InGaAl2O6 in Cm, -0.5% biaxial strain in the (001) plane | MACE-MPA-0 (machine-learned potential) | volume per atom: 11.1 Å³ per atom
InGaSeTe in Fmmm, -0.75% uniaxial strain along [010] | PET-OMAD-S (machine-learned potential) | volume per atom: 26.6 Å³ per atom
MoTi3Si4 in Pmmm | r2SCAN | volume per atom: 14.4 Å³ per atom
Mg23Eu6C in Fm-3m | PBE+U | volume per atom: 26.5 Å³ per atom
wurtzite HgSe | PBE+D3(BJ) | volume per atom: 29.9 Å³ per atom; vs experiment: HgSe (F-43m): volume 28.15 Å³/atom (diffraction)
Zr2CoNiIn in Cmmm, +0.75% biaxial strain in the (001) plane | PBEsol | volume per atom: 16.7 Å³ per atom
NbW2Si6 in Fmmm, +1% uniaxial strain along [001] | CHGNet 0.3.0 (machine-learned potential) | volume per atom: 14.1 Å³ per atom
Zn2In3AlO8 in R-3m | PBEsol | volume per atom: 11.8 Å³ per atom